DFT results

r2SCAN+rVV10 predicts that BaAl2SnO6 (space group P4/mmm) (remark: doubtful) has a density of states within about 0.2 eV of the Fermi energy of 0.097 states/eV per atom. LDA (VWN) predicts that TaTiNb2Cu4 (space group P4mm) has a density of states within about 0.2 eV of the Fermi energy of 0.803 states/eV per atom. GGA-PBEsol gives CuZn5O6 (space group P3m1) a ρ of 5.766 g/cm3, an average nearest-neighbour interatomic distance of 1.958 Å, a unit cell dimension a of 3.218 Å, a lattice parameter c of 15.62 Å and a mean distance between the copper site and the 4 closest atoms of 1.957 Å. GGA-PBEsol gives LuRuB (space group P-62m) (+1% biaxial strain in the (0001) plane) (remark: doubtful) a density of states within about 0.2 eV of the Fermi energy of 0.768 states/eV per atom and a ΔE vs. the undeformed cell of 2.287 meV atom⁻¹. HSE06@PBE gives K2ClI (space group P4/mmm) (on the lattice of Tl2ClI) a calculated minimum vertical band gap of 5.209 eV. PBE+D3(BJ) predicts that ordered Hf0.5Zr0.5GeO4 (space group Pmm2) has an enthalpy of formation of -2.41 eV/atom. GGA-PBE predicts that chromium(III) nitride (space group P-6m2) has a density of states within about 0.2 eV of the Fermi energy of 0.711 states/eV per atom and an avg. Fermi velocity vF of 3.287 10⁵ m/s. LDA (VWN) predicts that cubic disilver oxide (remark: doubtful: the gap is so narrow that the bands may be crossed or inverted) has a calculated minimum vertical band gap of 0.108 eV. Experimentally, it has a band gap of 1.2 eV (300 K). rSCAN predicts that K4InTaCl12 (space group R-3m) (remark: doubtful: it includes the strain energy of another functional's geometry) has an enthalpy of formation of -1.83 eV/atom. GGA-PBEsol predicts that MgGeN2 (space group P3m1) has an elastic stiffness c33 of 281.1 GPa, an elastic stiffness c44 of 55.06 GPa, a VRH Poisson's ratio of 0.280, a longitudinal wave velocity of the polycrystalline aggregate of 7.363 km/s, a transverse elastic wave velocity in the polycrystal of 4.071 km/s and a ΘD (elastic) of 590.3 K. GGA-PBEsol predicts that CsFeMo2O8 (space group P-3m1) has a CBM effective mass of 1.32 mₑ. r²SCAN predicts that ordered W0.875Mo0.125 (space group C2/m) has a calculated Eg of 0.00 eV. r²SCAN gives Na9Sn4 (space group Cmcm) (+3% biaxial strain in the (001) plane, other dimensions held) an average nearest-neighbour interatomic distance of 3.138 Å, a shortest Na–neighbor distance in the first coordination shell of 3.134 Å and a longest Na–X distance (X = first-shell neighbor) of 4.118 Å. DFT-LDA predicts that a two-dimensional structure of tin(II) oxide (remark: doubtful: it relaxed to a cell whose proportions differ from the given one's by over 8%) has an electron affinity of 3.28 eV. GW (G₀W₀@LDA) predicts that scandium orthotantalate (space group Cmmm) has a calculated Eg of 4.21 eV. GW (G₀W₀@PBE) gives GaAlN2 (space group P3m1) (-1% biaxial strain in the (0001) plane) a calculated Eg of 4.35 eV. DFT-LDA gives Sn2GeSeTe2 (space group P3m1) (+1% biaxial strain in the (0001) plane, other dimensions held) a calculated minimum vertical band gap of 0.259 eV. GGA-PBEsol gives yttrium monoaluminate (space group Imma) a longest Y–X distance (X = first-shell neighbor) of 2.324 Å. DFT-LDA predicts that β-niobium subnitride (-2.4% biaxial strain in the (0001) plane) (remark: doubtful: the k-mesh, or the interpolation on it, may be too coarse) has a density of states within about 0.2 eV of the Fermi energy of 0.366 states/eV per atom. GGA-PBEsol predicts that BeCo2Ge (space group Fm-3m) has an avg. Fermi velocity vF of 2.926 10⁵ m/s. GGA-PBEsol gives Ta4GaTe4Se4 (space group F-43m) an average volume per atom of 24.5 Å^3/atom. Measurements on it find a volume of 24.51 Å³/atom (295 K, diffraction). SevenNet-l3i5 (machine-learned potential) predicts that AgBiOTe (space group P4/nmm) has an average volume per atom of 21.8 Å^3/atom. revPBE predicts that ScGaAs2O8 (space group P-4) has an average volume per atom of 19.8 Å^3/atom. B3LYP gives β-cristobalite silicon(IV) oxide (space group Fd-3m) a calculated Eg of 7.33 eV. When SiO2 (phase not stated) is measured, the band gap is 9.0 eV (indirect). GGA-PBEsol gives CaAl2Ge2 (space group P-3m1) an average volume per atom of 21.3 Å^3/atom. As measured, CaAl2Ge2 (P-3m1) has a volume of 21.68 Å³/atom (293 K, diffraction). revPBE gives ordered Ge0.125Si0.875 (space group P-4m2) (-3% biaxial strain in the (001) plane) a frequency of the lowest Γ-point optical mode (negative values denote imaginary frequencies) of 99.40 cm^-1. GGA-PBE gives PbSi5N8 (space group R-3m) (-0.75% biaxial strain in the (0001) plane) a calculated Eg of 1.05 eV. rev-vdW-DF2 gives ordered W0.25Mo0.75Se0.5Te1.5 (space group P3m1) a unit cell dimension a of 3.476 Å, a lattice parameter c of 27.60 Å, a ρ of 8.021 g/cm3 and an average nearest-neighbour interatomic distance of 2.673 Å. r²SCAN predicts that In2Sn2O7 (space group Fd-3m) (at 6 GPa) has a unit cell dimension a of 10.15 Å, a ρ of 7.353 g/cm3, an average nearest-neighbour interatomic distance of 2.072 Å and a mean distance between the tin site and the 6 closest atoms of 2.025 Å. SevenNet-0+D3(BJ) (machine-learned potential) predicts that lithium indate (space group P41212) has a G_VRH of 21.72 GPa, a Young's modulus (Voigt–Reuss–Hill average) of 58.83 GPa, an elastic stiffness c11 of 81.02 GPa, an elastic stiffness c12 of 61.03 GPa, an elastic stiffness c13 of 53.34 GPa and an elastic stiffness c33 of 110.9 GPa. GGA-PBEsol gives B2 thallium monochloride an average electronic part of the relative permittivity of 5.873, a static refractive index n(0) averaged over directions of 2.423 and a birefringence n∥ − n⊥ relative to the optic axis of 0.000. Experiment gives it an electronic permittivity of 5.1 (square of refractive index) and a refractive index of 2.193 (single crystal). GW (G₀W₀@PBE) gives lanthanum aluminium oxide (space group Imma) a calculated Eg of 5.30 eV. Experiment gives LaAlO3 (R-3c) a band gap of 5.6 eV (single crystal, optical measurement).